Simulation summary

| crystal | symmetry | case | functional | remark | result | observed |
|---|---|---|---|---|---|---|
| ordered Cd$_{0.5}$Hg$_{0.5}$S | I-42d | (100) biaxial strain, ε = +1.5% | r2SCAN | - | total energy per atom referenced to zero strain 1.488 meV atom⁻¹; ⟨σ$_{∥}$⟩ (tension positive) 0.612 GPa | - |
| WAu$_{2}$S$_{4}$ | I-42m | - | r2SCAN | doubtful: it includes the strain energy of another functional's geometry | ΔE$_{f}$ -0.27 eV/atom | - |
| graphite (C) | P6$_{3}$/mmc | - | r²SCAN+rVV10 | - | lowest zone-center optical phonon frequency (negative if imaginary) 47.01 cm⁻¹ | - |
| CuScY | I4mm | same cell size and shape as YScAg | r2SCAN | - | mean nearest-neighbour (NN) spacing 2.912 Å; average Cu-site bond length (12 nearest neighbors) 3.126 Å | - |
| PdCsO$_{6}$I | P312 | - | PBEsol | - | modulus of rigidity (Hill average) 23.08 GPa; polycrystalline Young's modulus (Hill) 60.48 GPa; elastic stiffness coefficient c$_{11}$ 140.0 GPa; elastic stiffness coefficient c$_{12}$ 66.75 GPa; elastic stiffness coefficient c$_{13}$ 19.42 GPa | - |
| TiCoGe | P-62m | +2.4% biaxial strain in the (0001) plane | r2SCAN | doubtful: the cells may be in different spin or electronic states, so their differences needn't come from the stated change | average DOS within approximately ±0.2 eV of the Fermi level 0.570 states/eV per atom; spin polarization near the Fermi level -17.29 %; largest single-site spin moment (m$_{max}$) 1.226 μB; total energy per atom referenced to zero strain -7.386 meV atom⁻¹; ⟨σ$_{∥}$⟩ (tension positive) -1.001 GPa | - |
| TiWS$_{2}$Se$_{2}$ | P3m1 | - | PBEsol+DMFT | - | highest long-lived on-site d-electron moment in the paramagnetic (PM) phase 0.075 μB; largest instantaneous d-electron local moment 1.484 μB; effective mass enhancement 1.083 | - |
| SnAl$_{2}$Se | I-42d | (110) biaxial strain, ε = +1% | vdW-DF2 | - | total energy per atom referenced to zero strain 0.640 meV atom⁻¹; ⟨σ$_{∥}$⟩ (tension positive) 0.747 GPa | - |
| SnZnNiCo | I-4m2 | same cell size and shape as CoNiZnGe | LDA | - | magnetization M 0.00 μB per atom | - |
| Ta3NbAsBi3 | Cm | - | LDA | doubtful: it includes the strain energy of another functional's geometry | ΔE$_{f}$ 0.17 eV/atom | - |
| ordered Cs$_{0.75}$K$_{0.25}$HO | P1 | - | PBEsol | - | avg. distance from K to its 11 NNs 2.981 Å | - |
| NiRbSe$_{2}$ | I-4m2 | - | r2SCAN | - | crystal density 4.917 g cm⁻³; mean nearest-neighbour (NN) spacing 2.592 Å; length of lattice vector a 4.078 Å; unit-cell edge length c 12.27 Å; average Ni-site bond length (4 nearest neighbors) 2.276 Å | - |
| ordered MgSiP$_{0.5}$Sb$_{1.5}$ | C2 | - | r2SCAN | - | length of lattice vector a 12.79 Å; b lattice parameter 6.277 Å; unit-cell edge length c 6.164 Å; crystal density 3.779 g cm⁻³; mean nearest-neighbour (NN) spacing 2.463 Å; ∠(a, c) of the conventional cell 117.2 deg | - |
| PtK$_{2}$S$_{2}$ | Cmc2$_{1}$ | - | r2SCAN | - | lowest zone-center optical phonon frequency (negative if imaginary) 21.50 cm⁻¹; mean electronic dielectric constant ε$_{∞}$ 4.848; n$_{∞}$ (orientational average) 2.202 | - |
| Cu$_{3}$YCa$_{2}$ | P4/mmm | - | MS-B86bl | - | calculated energy gap 0.00 eV | - |
| AgInTe2 | I-42d | - | r²SCAN+rVV10 | - | volume per atom 33.4 Å3/atom | volume 33.02 Å³/atom (diffraction) |
| YScPt4Al2 | P-6m2 | - | r2SCAN | - | phonon resistivity ρ$_{ph}$ perpendicular to c at T = 300 K 15.95 μΩ cm; phonon-induced electrical resistivity in the c direction at 300 K 29.48 μΩ cm; electron-phonon interaction constant lambda 0.328; electron mean free path at 300 K 8.399 nm | - |
| ordered InP$_{0.6}$As$_{0.4}$ | I-4m2 | - | GFN1-xTB (tight binding) | - | modulus of rigidity (Hill average) 20.09 GPa; polycrystalline Young's modulus (Hill) 54.36 GPa; elastic stiffness coefficient c$_{11}$ 93.93 GPa; elastic stiffness coefficient c$_{12}$ 38.86 GPa; elastic stiffness coefficient c$_{13}$ 52.09 GPa; elastic stiffness coefficient c$_{33}$ 80.31 GPa | - |
| CaAg2Te2 | P-3m1 | - | PET-OMat-S (machine-learned potential) | - | ΔE$_{f}$ -0.70 eV/atom | - |
| ordered AlP$_{0.5}$As$_{0.25}$Sb$_{0.25}$ | I-4 | - | PET-OMat-S (machine-learned potential) | - | incompressibility 69 GPa | - |
| Ca$_{4}$N$_{2}$HI | R-3m | - | optB88-vdW | without LO-TO splitting | top zone-centre optical mode 803 cm⁻¹ | - |
| W$_{3}$S$_{8}$O | Cmmm | under 6 GPa | GFN1-xTB (tight binding) | without LO-TO splitting | top zone-centre optical mode 683 cm⁻¹ | - |
| YInSe3 | P21/m | - | PET-OMAD-S (machine-learned potential) | - | volume per atom 28.5 Å3/atom | - |
| ordered Nb$_{4}$CuAl$_{0.5}$In$_{0.5}$ | P422 | - | r2SCAN | - | crystal density 8.111 g cm⁻³; mean nearest-neighbour (NN) spacing 2.626 Å; length of lattice vector a 6.346 Å; unit-cell edge length c 5.145 Å; avg. distance from In to its 10 NNs 2.764 Å; avg. distance from Al to its 10 NNs 2.637 Å | - |